First-principles data

Compound	Space group	System	Functional	Remark	Theoretical E_gap [eV]	experimental value
monoclinic MgGeO3	C2/m, No. 12	-	RS-DDH	-	5.9	MgGeO3 (Pbca): optical gap = 5.68 eV (polycrystal, 295 K, diffuse reflectance)
trigonal AlAgSe2	P3m1, No. 156	+1.5% uniaxial strain along [1-100], other dimensions held	evGW0@r²SCAN	-	2.0	unstrained AlAgSe2 (chalcopyrite, I-42d): band gap = 2.55 eV
orthorhombic Sr6SiGeO2	Imm2, No. 44	-	LDA	doubtful: the gap is so narrow that the bands may be crossed or inverted	0.1	-
orthorhombic TiGeSi2O8	Immm, No. 71	-	optB88-vdW	-	1.5	-
rhombohedral TiLaAs2	R-3m, No. 166	-	rMS-RPBEl	-	0.0	-
cubic AlTiAu2	Fm-3m, No. 225	-	PBEsol+SOC	-	0.0	-
monoclinic Sn5GeAs6	Cm, No. 8	-	HSE06+D3(BJ)	-	0.6	-
orthorhombic AlIn3P2N2	Pmm2, No. 25	-	HSE06	-	0.4	-